DFT results

Bi4As2S3 (P-3m1, #164), neutral arsenic-on-bismuth antisite defect (3-fold site), 36-atom cell; r²SCAN+D3(BJ); calculated widest gap near the Fermi level 0.872 eV; calculated gap between filled and empty levels 0.872 eV
ordered ZnSn0.5Ge0.5As2 (I-4, #82), substitutional lead impurity at the tin site, 1 in 5; r²SCAN+rVV10; calculated widest gap near the Fermi level 0.425 eV; calculated gap between filled and empty levels 0.425 eV
Ti5Pt5Ge2Si3 (Imm2), Hf substituting for Ti (site 1 of 3), 20% Hf; DFT-PBEsol; calculated widest gap near the Fermi level 0.954 eV; calculated gap between filled and empty levels 0.954 eV
SrCa2ZnO4 (Cmcm, #63); DFT-r2SCAN; calculated widest gap near the Fermi level 3.647 eV; calculated gap between filled and empty levels 3.647 eV
In5AlP3Sb3 (Cm, #8), substitutional bismuth impurity at the antimony site (next to 4 In), 1 in 9; DFT-HSE06; calculated widest gap near the Fermi level 0.436 eV; calculated gap between filled and empty levels 0.436 eV
YPb2SbO6 (C2/m, #12), neutral yttrium-on-antimony antisite defect, 40-atom cell; DD-PBE0; calculated widest gap near the Fermi level 1.865 eV; calculated gap between filled and empty levels 1.109 eV; net spin moment of the cell 2 μB; largest spin moment on one atom 0.354 μB
ramsdellite TiO2, substitutional zinc impurity at the titanium site, 1 in 8; DFT-r2SCAN (remark: doubtful); calculated widest gap near the Fermi level 1.815 eV; vs measured: undoped TiO2 (anatase, I41/amd): band gap = 3.2 eV (bulk value)
ordered Hg0.25Zn0.75S0.25Te0.75 (P3m1, #156), neutral zinc vacancy (next to 3 S and 1 Te), 32-atom cell; DFT-HSE06; calculated widest gap near the Fermi level 1.359 eV; calculated gap between filled and empty levels 0.000 eV
CrMoF6 (R-3, #148); DFT-HSE06; calculated widest gap near the Fermi level 2.949 eV; calculated gap between filled and empty levels 2.949 eV; largest spin moment on one atom 2.441 μB
ZrMoO5 (C2/c), N substituting for O (site 2 of 3), 5% N; TASK; calculated widest gap near the Fermi level 1.806 eV; calculated gap between filled and empty levels 1.344 eV
Ba2BiTaO6 (C2/m), Ga substituting for Bi, 1 in 4; DFT-HSE06; calculated widest gap near the Fermi level 4.190 eV; calculated gap between filled and empty levels 4.190 eV; vs measured: Ba2BiTaO6 (R-3): band gap = 3.2 eV (film, 40 nm, optical absorption)
PtS (P42/mmc), V substituting for Pt, 1 in 16; RS-DDH; calculated widest gap near the Fermi level 0.870 eV; calculated gap between filled and empty levels 0.870 eV; largest spin moment on one atom 2.529 μB; vs measured: PtS (tetragonal, B17, P42/mmc): band gap = 0.64 eV (polycrystal, thermal gap, p-type)